Simulation summary

At the GGA-PBEsol level, Sr2CoVO6 [P4/mmm] (P = 8 GPa) shows a cell length a of 3.762 angstrom, a lattice parameter c of 7.401 angstrom, a crystal density of 6.043 g/cc, a mean NN distance of 2.001 angstrom, a smallest first-neighbour distance of vanadium of 1.818 angstrom and a first-shell V bond distance (max.) of 1.881 angstrom.
At the GGA-PBEsol level, Co8Sb3As [P4mm] (spin-restricted) (remark: doubtful) shows a cell length a of 3.682 angstrom, a lattice parameter c of 11.74 angstrom, a crystal density of 9.512 g/cc and a mean NN distance of 2.436 angstrom.
According to GGA-PBE, Ge7Si3 [R3m] (at 0.5 GPa) has a cell length a of 3.994 angstrom, a lattice parameter c of 48.87 angstrom, a crystal density of 4.373 g/cc, a mean NN distance of 2.426 angstrom, a smallest first-neighbour distance of germanium of 2.422 angstrom and a first-shell Ge bond distance (max.) of 2.486 angstrom.
As measured, unstrained YSn3 (Pm-3m) has a = 4.667 Å (experimental value quoted from Kawashima et al.). At the GGA-PBEsol level, cubic YSn3 (uniaxially strained by -2.4% along [111]) shows a cell length a of 4.633 angstrom, a crystal density of 7.434 g/cc, a mean NN distance of 3.241 angstrom, a smallest first-neighbour distance of yttrium of 3.241 angstrom, a first-shell Y bond distance (max.) of 3.311 angstrom and a mean transverse normal strain of 0.799 %.
According to GGA-PBE, ScNbO4 [P-4m2] has a cell length a of 3.516 angstrom, a lattice parameter c of 5.266 angstrom, a crystal density of 5.149 g/cc, a mean NN distance of 2.015 angstrom, a smallest first-neighbour distance of oxygen of 1.974 angstrom and a first-shell O bond distance (max.) of 2.056 angstrom.
At the LDA level, Ni2Al [P-3m1] shows a cell length a of 3.938 angstrom, a lattice parameter c of 4.859 angstrom, a crystal density of 7.348 g/cc, a mean NN distance of 2.374 angstrom, a smallest first-neighbour distance of nickel of 2.346 angstrom and a first-shell Ni bond distance (max.) of 2.915 angstrom.
At the GGA-PBEsol level, Pb4SSe2Te [Cm] shows a cell length a of 14.40 angstrom, a b lattice parameter of 4.340 angstrom, a lattice parameter c of 7.505 angstrom, a crystal density of 8.244 g/cc, a mean NN distance of 3.021 angstrom and a cell angle beta (conventional cell) of 99.93 deg.
According to GGA-PBE, ErHo2FeB7 [Cmcm] has a cell length a of 3.396 angstrom, a b lattice parameter of 15.62 angstrom and a lattice parameter c of 9.241 angstrom.
At the GGA-PBEsol level, Sc4AlN5 [R-3m] (-1.2% biaxial strain in the (0001) plane) shows a cell length a of 3.071 angstrom, a lattice parameter c of 38.09 angstrom, a crystal density of 4.433 g/cc, a mean NN distance of 2.171 angstrom, a smallest first-neighbour distance of scandium of 2.200 angstrom and a first-shell Sc bond distance (max.) of 2.203 angstrom.
At the GGA-PBE level, HfTi2V2N5 [R3m] (-0.8% biaxial strain in the (0001) plane) shows a cell length a of 3.000 angstrom, a lattice parameter c of 36.94 angstrom, a crystal density of 7.721 g/cc, a mean NN distance of 2.112 angstrom, a smallest first-neighbour distance of vanadium of 2.079 angstrom and a first-shell V bond distance (max.) of 2.095 angstrom.
According to PBE+D3(BJ), InGa3Se3S [P3m1] has a cell length a of 3.787 angstrom, a lattice parameter c of 15.96 angstrom, a crystal density of 4.968 g/cc, a mean NN distance of 2.484 angstrom, a smallest first-neighbour distance of sulfur of 2.405 angstrom and a first-shell S bond distance (max.) of 2.405 angstrom.
According to GGA-PBEsol, Sn2Ge5Si [P3m1] (uniaxially strained by +2.25% along [0001]) has a cell length a of 4.131 angstrom, a lattice parameter c of 13.89 angstrom, a crystal density of 5.083 g/cc, a mean NN distance of 2.505 angstrom, a smallest first-neighbour distance of germanium of 2.449 angstrom and a first-shell Ge bond distance (max.) of 2.698 angstrom.
At the GGA-PBEsol level, MnCoNi6 [Pmm2] (uniaxially strained by +1% along [010]) shows a cell length a of 4.002 angstrom, a b lattice parameter of 4.985 angstrom, a lattice parameter c of 4.271 angstrom, a crystal density of 9.084 g/cc, a mean NN distance of 2.449 angstrom and a smallest first-neighbour distance of nickel of 2.434 angstrom.
At the GGA-PBE level, Co2Ni3Si10 [C2/m] (under biaxial strain of -2% in the (001) plane) shows a cell length a of 12.38 angstrom, a b lattice parameter of 3.732 angstrom, a lattice parameter c of 9.366 angstrom, a crystal density of 4.988 g/cc, a mean NN distance of 2.296 angstrom and a smallest first-neighbour distance of nickel of 2.312 angstrom.
At the GGA-PBEsol level, Pt2NiCuAl5 [P3m1] (uniaxially strained by -0.75% along [0001]) shows a cell length a of 4.062 angstrom, a lattice parameter c of 10.18 angstrom, a crystal density of 7.391 g/cc, a mean NN distance of 2.459 angstrom, a smallest first-neighbour distance of nickel of 2.383 angstrom and a first-shell Ni bond distance (max.) of 2.925 angstrom.
According to LDA, a sheet of MoReS4 has a cell length a of 3.061 angstrom, a b lattice parameter of 5.412 angstrom, a mean NN distance of 2.365 angstrom, a thickness d from the bottommost to the topmost atom of 3.288 angstrom, a smallest first-neighbour distance of molybdenum of 2.380 angstrom and a first-shell Mo bond distance (max.) of 2.425 angstrom.
According to GGA-PBE, In2NAs [R3m] (under biaxial strain of +1.6% in the (0001) plane) has a cell length a of 4.001 angstrom, a lattice parameter c of 39.36 angstrom, a crystal density of 5.816 g/cc, a mean NN distance of 2.355 angstrom, a smallest first-neighbour distance of arsenic of 2.578 angstrom and a first-shell As bond distance (max.) of 2.691 angstrom.
According to GGA-PBEsol, Mn2SeTe [P-6m2] (uniaxially strained by -3.6% along [0001]) has a cell length a of 3.850 angstrom, a lattice parameter c of 5.993 angstrom, a crystal density of 6.832 g/cc, a mean NN distance of 2.650 angstrom, a smallest first-neighbour distance of manganese of 2.619 angstrom and a first-shell Mn bond distance (max.) of 2.770 angstrom.
According to GGA-PBEsol, Mn2Cu2GeSb [Pmm2] has a cell length a of 3.731 angstrom, a b lattice parameter of 3.834 angstrom, a lattice parameter c of 6.151 angstrom, a crystal density of 8.142 g/cc, a mean NN distance of 2.525 angstrom and a smallest first-neighbour distance of copper of 2.514 angstrom.
According to GGA-PBE, ZnTlGaO4 [R3m] has a cell length a of 3.429 angstrom, a lattice parameter c of 26.29 angstrom, a crystal density of 7.508 g/cc, a mean NN distance of 2.024 angstrom, a smallest first-neighbour distance of zinc of 2.003 angstrom and a first-shell Zn bond distance (max.) of 2.041 angstrom.
At the GGA-PBE level, Al3Sb2Bi [I-4m2] shows a cell length a of 4.463 angstrom, a lattice parameter c of 18.80 angstrom, a crystal density of 4.731 g/cc and a mean NN distance of 2.719 angstrom.
In experiments on unstrained S (octahedral (orthorhombic), Fddd), the density is 2.07 g/cm³ (273 K). According to PBE+D3(BJ), elemental sulfur [P3_121] (under biaxial strain of +0.8% in the (11-20) plane) has a cell length a of 4.343 angstrom, a lattice parameter c of 4.446 angstrom, a crystal density of 2.218 g/cc, a mean NN distance of 2.081 angstrom, a smallest first-neighbour distance of sulfur of 2.081 angstrom and a first-shell S bond distance (max.) of 2.081 angstrom.
At the GGA-PBE level, Ga4Sb3Bi [P-4m2] shows a cell length a of 4.462 angstrom, a lattice parameter c of 12.42 angstrom, a crystal density of 5.729 g/cc and a mean NN distance of 2.711 angstrom.
When SiC (P3m1) is measured, a = 3.08, c = 25.18 Å (10H). When SiC (moissanite, P63mc) is measured, the density is 3.22 g/cm³ (single crystal). According to GGA-PBEsol, 10H-SiC [P3m1] has a cell length a of 3.084 angstrom, a lattice parameter c of 25.23 angstrom, a crystal density of 3.204 g/cc, a mean NN distance of 1.888 angstrom, a smallest first-neighbour distance of carbon of 1.887 angstrom and a first-shell C bond distance (max.) of 1.897 angstrom.